## orthorhombic Al6Ni (Cmcm)
EAM (force field) results
volume: 16.8 Å³ per atom

## LuTaS2 (R-3m)
DFT (PBE) results
density: 9.940 g/cm³
mean distance to the nearest neighbour: 2.576 Å
lattice constant a: 3.737 Å
lattice constant c: 17.41 Å
mean distance from the Lu site to its 6 nearest neighbours: 2.649 Å

## tetragonal Ti2CaSrO6 (P4/mmm)
PBE+U results
remark: doubtful
hole mass (harmonic mean over directions): 1.121 m_e

## SnO2 (P3121)
MACE-MPA-0 (machine-learned potential) results
energy relative to the P3221 structure: 0.00 meV/atom

## wolframite WNiO4, [100] axis strained uniaxially by +1%
BLYP results
remark: not the ground state
magnetic moment: 0.33 μB per atom

## hexagonal GaN (P6_3/mmc)
PBE0 results
calculated band gap: 3.08 eV
expt.: GaN (hexagonal): band gap 3.51 eV (direct, extrapolated to 0 K)

## HfSiO4 (P21)
DFT (PBE) results
electron effective mass: 1.18 electron masses

## trigonal In4Se3S (P3m1)
PBE+D3 results
hole mass (harmonic mean over directions): 0.142 m_e

## tetragonal ZnCdMg2S4 (I-42m)
DFT (LDA) results
formation energy: -1.11 eV per atom

## monoclinic Ta2As3P (Cm)
DFT (PBE) results
lowest optical phonon at the zone centre (negative if imaginary): 123.5 cm⁻¹

## Sc3Al2N5 (C2/m), +1.5% uniaxial strain along [100]
PET-OMAD-S (machine-learned potential) results
volume: 10.2 Å³ per atom

## hexagonal ScYO3 (P6_3/mmc), ε_biax = +1.2% in the (10-10) plane
PET-MAD-S 1.6 (machine-learned potential) results
energy relative to the unstrained cell: 2.656 meV/atom
mean in-plane stress, positive in tension: 2.646 GPa

## orthorhombic TiSiO4 (Pmma), lattice fixed to that of SnSiO4
DFT (r2SCAN) results
mean distance to the nearest neighbour: 1.720 Å
mean distance from the Ti site to its 4 nearest neighbours: 1.851 Å

## MnCr2O4 (Fd-3m)
rSCAN results
largest spin moment on one atom: 4.354 μB

## monoclinic In2Sc3N5 (C2/m), [001] axis strained uniaxially by +0.5%
DFT (PBEsol) results
lattice constant a: 10.66 Å
lattice constant b: 3.218 Å
lattice constant c: 7.872 Å
density: 6.117 g/cm³
mean distance to the nearest neighbour: 2.237 Å
shortest distance from Sc to its first shell of neighbours: 2.204 Å

## orthorhombic Cd3Mg5Te8 (P222)
PET-MAD-S 1.6 (machine-learned potential) results
volume: 34.2 Å³ per atom

## wurtzite ZnO (P63mc), +1.5% biaxial strain in the (0001) plane
DFT (PBEsol) results
volume: 12.0 Å³ per atom
expt.: unstrained ZnO (P63mc): volume 11.90 Å³/atom (293 K, diffraction)

## CdMg3SSe3 (R3m)
DFT (LDA) results
density: 3.777 g/cm³
mean distance to the nearest neighbour: 2.490 Å
lattice constant a: 8.267 Å
lattice constant c: 10.12 Å
mean distance from the Mg site to its 4 nearest neighbours: 2.515 Å

## orthorhombic Al2GaP3 (Imm2), lattice fixed to that of GaAl2As3
PET-OMat-S (machine-learned potential) results
bulk modulus: 44 GPa

## Au2Cu2In3Sn (Pmm2)
SevenNet-0 (machine-learned potential) results
remark: without LO-TO splitting
highest zone-center phonon: 162 cm⁻¹

## CoAsO3 (R3c)
DFT (PBEsol) results
lattice constant a: 5.239 Å
lattice constant c: 13.06 Å
density: 5.836 g/cm³
mean distance to the nearest neighbour: 1.902 Å

## orthorhombic NiCo8Fe2Mn (Cmm2)
SevenNet-l3i5 (machine-learned potential) results
volume: 11.3 Å³ per atom

## trigonal Se, under an applied pressure of 4.5 GPa
RPBE+D3 results
calculated band gap: 0.26 eV
expt.: Se (P3121) at ambient pressure: band gap 1.79 eV

## spinel Cr2HgS4
LDA (VWN) results
magnetic moment: 0.85 μB per atom
expt.: saturation moment per atom 0.8571 μB (2 K, SQUID magnetometry)